Simulation summary

Crystal & Space group & observed & Method & G [GPa] & E-modulus [GPa] & Poisson's ratio & Volumetric mass density [g cm⁻³] & Bulk modulus B [GPa] & Elastic anisotropy (universal index) \\
\hline
O3-NaCrO2 & R-3m & - & r2SCAN+U & 91.7 & 225 & 0.23 & 4.37 & 135 & 0.40 \\
C10H18O4Pb & P-1 & - & r2SCAN+rVV10 & 6.7 & 17.2 & 0.29 & 2.35 & 13.5 & 1.7 \\
Ta2RhSe6 & C2/m & - & r2SCAN+rVV10 & 21.1 & 53.6 & 0.27 & 7.76 & 33.5 & 5.2 \\
ThPtSn & F-43m & - & r2SCAN & 45.8 & 122 & 0.33 & 11.5 & 117 & 0.26 \\
Ge1 Mn1 & No. 12 & Ge1 Mn1 (cubic B20, P213): bulk modulus 106 GPa (powder, neutron diffraction under pressure) & r2SCAN & 47.7 & 117 & 0.23 & 6.54 & 70.4 & 0.80 \\
K2Be2Si3O9 & P21/c & - & r2SCAN & 50.0 & 124 & 0.24 & 2.63 & 78.1 & 0.30 \\
Ba3 Ge1 O5 & No. 215 & Ba3 Ge1 O5 (tetragonal): density 5.79 g/cm³ & r2SCAN & 25.1 & 67.9 & 0.35 & 5.43 & 76.9 & 0.47 \\
La2RhAl4Ge2 & I4/mmm & - & r2SCAN & 54.9 & 136 & 0.24 & 5.61 & 85.7 & 0.08 \\
C14H28CoN2O12 & No. 2 & - & r2SCAN+U+rVV10 & 6.3 & 16.9 & 0.34 & 1.62 & 15.4 & 3.9 \\
Mo1 Ru5 & No. 8 & - & r2SCAN & 185 & 466 & 0.26 & 12 & 325 & 0.03 \\
La2 S5 Sc1 Zn1 & No. 36 & - & r2SCAN & 39.1 & 100 & 0.28 & 4.68 & 76.7 & 0.46 \\
As2 Mo1 & No. 12 & - & r2SCAN & 95.3 & 236 & 0.24 & 8.02 & 148 & 0.31 \\
C2 Ni1 Sc1 & No. 129 & - & r2SCAN & 100 & 257 & 0.28 & 5.22 & 197 & 0.65 \\
LaCuGa & C2/m & - & r2SCAN & 26.7 & 69.6 & 0.30 & 6.99 & 55.3 & 1.1 \\
La4 Mg1 Rh1 & No. 216 & - & r2SCAN & 17.0 & 45.0 & 0.33 & 6.07 & 43.2 & 0.18 \\
S1 Se1 Sn1 & No. 186 & - & r2SCAN+rVV10 & 22.0 & 54.4 & 0.23 & 5.17 & 25.1 & 4.0 \\
C4H16Cl2CuN4O8 & No. 2 & - & r2SCAN+rVV10 & 8.2 & 21.3 & 0.30 & 2.07 & 16.9 & 1.8 \\
Nb1 O5 Ta1 & No. 9 & - & r2SCAN & 47.0 & 124 & 0.32 & 6.45 & 97.4 & 1.1 \\
Ba1 O1 Sn1 Sr2 & No. 123 & - & r2SCAN+rVV10 & 35.5 & 85.2 & 0.20 & 5.17 & 47.3 & 0.18 \\
Cu3CrTe3S & R3m & - & r2SCAN & 17.2 & 44.1 & 0.29 & 5.66 & 34.0 & 0.14 \\
Ba2 Mg1 O6 Pt1 & No. 225 & - & r2SCAN & 76.2 & 192 & 0.26 & 7.40 & 132 & 0.08 \\
Ge4 Pd3 Rh1 Sr2 & No. 115 & - & r2SCAN & 28.4 & 77.3 & 0.36 & 7.57 & 93.3 & 2.2 \\
Ca2 O3 Sr1 & No. 164 & - & r2SCAN & 71.9 & 176 & 0.23 & 4.02 & 108 & 0.01 \\
Al1 O5 Ti2 & No. 63 & - & r2SCAN+U & 83.3 & 219 & 0.32 & 3.86 & 198 & 0.49 \\